First-principles data

monoclinic hafnium titanium oxide HfTi3O8 (No. 8), -2% (001) biaxial strain / PET-OMat-S (machine-learned potential) / volume 12.1 Å³ per atom
trigonal zirconium tungsten tin sulfide ZrWSnS6 (No. 156) / r²SCAN+rVV10 / volume 21.2 Å³ per atom
VSn2Se6 (C2/m), +1% uniaxial strain along [010] / rev-vdW-DF2 / volume 24.1 Å³ per atom
monoclinic Pt-Co-Al compound PtCoAl (No. 12) / DFT-r2SCAN (remark: doubtful) / volume 13.3 Å³ per atom
tetragonal gadolinium scandium silicide GdScSi (No. 139), +3% (001) biaxial strain / DFT-PBEsol / volume 23.4 Å³ per atom
hexagonal ScI3 (scandium(III) iodide) (No. 176), P63 before optimization / HSE06+D3 / volume 45.1 Å³ per atom
hexagonal H1 I2 Lu1 (No. 194), -0.8% [11-20] uniaxial strain / r²SCAN+D3(BJ) / volume 25.4 Å³ per atom
trigonal Mg3 S4 Te2 Zn3 (No. 156) / PET-OMat-S (machine-learned potential) / volume 24.9 Å³ per atom
orthorhombic Mn-Ga compound Mn3Ga (No. 25), at p = 4 GPa / DFT-PBEsol (remark: doubtful) / volume 11.4 Å³ per atom
triclinic Cu2 Hg1 S2 Se2 Sn1 (No. 1) / DFT-r2SCAN / volume 23.0 Å³ per atom
monoclinic Ag-Cu-In compound Ag2CuIn4 (No. 12) / DFT-PBEsol / volume 20.5 Å³ per atom
monoclinic As1 Cu3 S3 Se1 (No. 8), -1.5% (010) biaxial strain / DFT-PBEsol / volume 18.4 Å³ per atom
tetragonal tantalum nickel germanide TaNiGe (No. 129) / DFT-r2SCAN / volume 14.1 Å³ per atom
IrGe4 (P3121) / DFT-HSE06 / volume 17.4 Å³ per atom
CrRh5 (P4/mmm), +1.2% uniaxial strain along [100] / PET-OMat-S (machine-learned potential) / volume 13.7 Å³ per atom
monoclinic N2 O2 S3 (No. 15) / r²SCAN+D3(BJ) / volume 16.6 Å³ per atom
cubic Rn (No. 229) / PET-MAD-S 1.6+D3(BJ) (machine-learned potential) / volume 69.5 Å³ per atom
ZrTa5C4 (P3m1) / MS1 / volume 13.5 Å³ per atom
tetragonal plutonium osmium silicide PuOs2Si2 (No. 139) / DFT-HSE06 / volume 16.9 Å³ per atom
trigonal Y-Pt-Cd compound Y3PtCd2 (No. 164) / SevenNet-0 (machine-learned potential) / volume 24.5 Å³ per atom
Na3AlF6 (I4/mmm), at 5 GPa / DFT (LDA) / volume 12.4 Å³ per atom [lab value: Na3AlF6 (P21/c) at ambient pressure: volume 11.74 Å³/atom (diffraction)]
hexagonal Ni-Sn compound Ni7Sn (No. 187) / DFT (LDA) / volume 11.1 Å³ per atom
tetragonal Pu-Pb compound Pu3Pb (No. 99) / DFT-PBEsol / volume 24.5 Å³ per atom [lab value: Pu3Pb (Pm-3m): volume 26.57 Å³/atom (diffraction)]
tetragonal Ti-Ga compound Ti3Ga (No. 139) / DFT-PBEsol / volume 15.8 Å³ per atom [lab value: Ti3Ga (P63/mmc): volume 16.54 Å³/atom (diffraction)]